Simulation summary

Within DFT-HSE06, tetragonal TaCs2OBr5 (I4mm, no. 107) (fixed Cs2TaOCl5 cell) is found to have a computed direct band gap of 3.040 eV and a hole eff. mass (directional harmonic avg.) of 1.044 mₑ. monoclinic C5H3Cl2HgI2As (C2/c, no. 15) was studied in rVV10, where its ΔHf equals -0.12 eV per atom. Within DFT-r2SCAN, tetragonal ordered Ga0.5Al0.5Se (I4/mcm, no. 140) ((001)-plane biaxial strain: +1%) is found to have a computed direct band gap of 0.439 eV. Within DFT-PBEsol, rhombohedral SnCr2CdO6 (R3, no. 146) is found to have a net magnetization of 0.60 μB per atom. Within PBEsol+DMFT, Sc2TiO (P63/mmc) (+2% biaxial strain in the (0001) plane, other dimensions held) is found to have a largest long-lived d-shell local moment in the paramagnetic state of 0.224 μB, a largest instantaneous d-shell moment m_inst of 1.691 μB and a ratio of the quasiparticle effective mass to the band mass of 1.123. rhombohedral Al2Co3 (R-3m, no. 166) (uniaxially strained by +1.6% along [0001]) was studied in EAM (force field), where its average volume per atom equals 14.1 Å³/atom. Within mTASK, C7H7Cl2CuN7 (P-1) (at 3 GPa) is found to have a net magnetization of 0.04 μB per atom. trigonal MoNbSi3C5 (P3m1, no. 156) was studied in DFT-r2SCAN, where its average volume per atom equals 11.6 Å³/atom. Within MACE-MPA-0 (machine-learned potential), triclinic Mo2SnHfO10 (P-1, no. 2) is found to have a wavenumber of the lowest-lying optical phonon at the Brillouin zone centre (negative if imaginary) of 44.87 cm⁻¹. Within HSEsol, trigonal Mg5CdSe6 (P3m1, no. 156) is found to have a computed E_gap of 2.64 eV. Within PBEsol+SOC, Co3Ni (P-6m2) is found to have an average DOS within approximately ±0.2 eV of the Fermi level of 0.980 states/eV per atom, a maximum local spin moment of 1.632 μB and a largest absolute orbital contribution to an atom's magnetic moment of 0.070 μB. Within DFT-r2SCAN, cubic PbCd3Te4 (P-43m, no. 215) is found to have a ν (Hill average) of 0.447, a polycrystalline P-wave velocity of 2.689 km s⁻¹, a transverse acoustic velocity vT in polycrystalline form of 0.831 km s⁻¹ and a Debye temperature ΘD from the average sound velocity of 83.60 K. cubic Co4MnTi (F-43m, no. 216) ((001)-plane biaxial strain: +1.5%) was studied in MACE-MPA-0 (machine-learned potential), where its strain energy Es equals 3.905 meV per atom and its mean in-plane stress (negative in compression) equals 3.301 GPa. triclinic Sn6AgPd (P-1, no. 2) was studied in DFT-HSE06, where its computed E_gap equals 0.00 eV. Within DFT-PBEsol, tetragonal Ca2KCsP2 (P4mm, no. 99) is found to have an elastic tensor component C13 of 17.25 GPa, an elastic tensor component C33 of 40.29 GPa, an elastic tensor component C44 of 3.15 GPa, an optical transition energy (median) of 3.849 eV and a ν (Hill average) of 0.336. MgAg2MnO4 (P2/m) (-2.25% biaxial strain in the (001) plane) was studied in DFT-r2SCAN, where its average volume per atom equals 11.4 Å³/atom. CuSn2Sb3 (Cm) (+1% biaxial strain in the (001) plane, other dimensions held) was studied in DFT-r2SCAN, where its average DOS within approximately ±0.4 eV of the Fermi level equals 0.203 states/eV per atom, its strain energy Es equals 2.141 meV per atom and its mean in-plane stress (negative in compression) equals 1.126 GPa. Within r²SCAN+rVV10, monoclinic WSrBa2O6 (C2/m, no. 12) (biaxially strained by +2.25% in the (010) plane, cell otherwise fixed) is found to have a computed E_gap of 3.14 eV. B4 magnesium sulphide was studied in DFT-HSE06, where its density ρ equals 2.063 g cm⁻³, its avg. NN distance rNN equals 2.450 Å, its a-axis lattice constant equals 4.031 Å, its unit-cell parameter c equals 6.450 Å and its minimum pair distance r_min around Mg sites equals 2.450 Å. Experimentally, MgS (cubic, Fm-3m) has a density of 2.68 g/cm³ (298 K). Within AM05, LaPd2SbAs (P4/nmm) (remark: doubtful: it includes the strain energy of another functional's geometry) is found to have a ΔHf of -0.96 eV per atom. cubic HfBi12O20 (I23, no. 197) was studied in DFT-r2SCAN, where its hole eff. mass (directional harmonic avg.) equals 0.936 mₑ. Within DFT-PBEsol, In7GaSb8 (P-4m2) is found to have an average volume per atom of 33.9 Å³/atom. Within DFT-r2SCAN, Sc3InN4 (C2/c) is found to have a shortest N–X distance (X in the first shell) of 2.207 Å and a longest N bond length in the first coordination shell of 2.329 Å. Within AM05, rhombohedral Ga2In5As7 (R3m, no. 160) (remark: doubtful: it includes the strain energy of another functional's geometry) is found to have a ΔHf of -0.22 eV per atom. monoclinic iron orthoniobate (P2/c, no. 13) was studied in MACE-MPA-0 (machine-learned potential), where its average volume per atom equals 11.4 Å³/atom. Experiment gives it a volume of 10.82 Å³/atom (diffraction). rhombohedral Sr2TeI2 (R-3m, no. 166) was studied in rev-vdW-DF2, where its conduction-band effective mass equals 0.62 mₑ. Within vdW-DF-cx, orthorhombic ZrHfO2Se2 (Pmm2, no. 25) (P = 2.5 GPa) is found to have a computed E_gap of 0.78 eV. tetragonal CoCuSe2 (P-4m2, no. 115) was studied in r²SCAN+rVV10 (remark: not the ground state; doubtful), where its ΔHf equals -0.15 eV per atom. tetragonal Cu2VGe (I4/mmm, no. 139) was studied in DFT-PBEsol, where its average volume per atom equals 12.7 Å³/atom. Within PET-OMAD-S (machine-learned potential), tetragonal RuTi2Si2 (P4/mbm, no. 127) (uniaxially strained by -2.4% along [100]) is found to have a strain energy Es of 3.707 meV per atom and an applied uniaxial stress (σ > 0 for tension) of -3.260 GPa. Within DFT-HSE06, orthorhombic Al5Sb3Te3 (Pmm2, no. 25) is found to have an average volume per atom of 30.9 Å³/atom. triclinic Al2Ag2S2TeSe (P1, no. 1) (P1 ordering, 58% unlike pairs) was studied in r²SCAN0 (remark: doubtful: it includes the strain energy of another functional's geometry), where its total energy minus that of the P1 configuration in which 67% of pairs are unlike equals 82.23 meV per atom.